Simulation summary

[DFT-PBEsol] tetragonal ordered Ba0.5Ca0.5RuO3 [I-42m]: magnetic moment = 0.34 μB per atom
[DFT-PBEsol] chalcopyrite MgSiP2 [I-42d] (remark: doubtful): static k value = 11.4
[DFT-PBEsol] rhombohedral CaCr4S8 [R-3m], spin polarization neglected: a = 6.146 Å, unit-cell parameter c = 21.50 Å, density = 3.575 g/cm^3, average distance from each atom to its closest neighbor = 2.326 Å
[Stillinger-Weber (force field)] monoclinic ordered ZnS0.6Se0.4 [Cm], under uniaxial strain of +3% in the [001] direction: E_strain = 5.686 meV atom⁻¹, σ_uniaxial (tensile > 0) = 2.926 GPa
[DFT-PBE] stishovite (SiO2) [P42/mnm]: average volume per atom = 8.0 A^3/atom; vs expt.: volume 7.75 Å³/atom (diffraction)
[r2SCAN0] marcasite RuP2: theoretical E_gap = 1.91 eV; vs expt.: optical gap 0.8 eV (298 K)
[HSE06@PBE] monoclinic ordered Sn0.5Ge0.5Se0.5Te0.5 [Pm], under an applied pressure of 1 GPa: theoretical direct band gap = 0.900 eV
[PBE+D3(BJ)] triclinic LiAgAu2I8 [P-1]: average volume per atom = 32.2 A^3/atom
[DFT-PBE] orthorhombic InAlAsN [Pmm2], biaxial ε∥ = +1.5%, (001) plane: a = 3.345 Å, b-axis lattice constant = 4.102 Å, unit-cell parameter c = 5.553 Å, density = 5.028 g/cm^3, average distance from each atom to its closest neighbor = 2.156 Å, shortest Al–X distance (X in the first shell) = 1.913 Å
[DFT-PBEsol] Pd: mean density of states in a window of roughly ±0.2 eV centred on EF = 2.126 states/eV per atom, mean carrier speed at the Fermi energy = 2.970 10⁵ m/s, shear modulus (VRH average) = 53.95 GPa, Young's modulus (Voigt–Reuss–Hill average) = 148.8 GPa, single-crystal elastic constant C11 = 247.3 GPa, single-crystal elastic constant C12 = 184.5 GPa; vs expt.: shear modulus 46 GPa, Young's modulus 123 GPa (polycrystal, 293 K), C11 227.1 GPa (cubic, single crystal), C12 176.1 GPa (0 K, low-temperature limit)
[PET-OMat-S (machine-learned potential)] hexagonal CoTe [P63/mmc]: ΔHf = -0.06 eV per atom; vs expt.: formation enthalpy -37.6 kJ/mol (NiAs type, 298 K)
[DFT-PBEsol] cubic GeHfO4 [F-43m] (remark: without LO-TO splitting): top zone-centre optical mode = 1033 cm^-1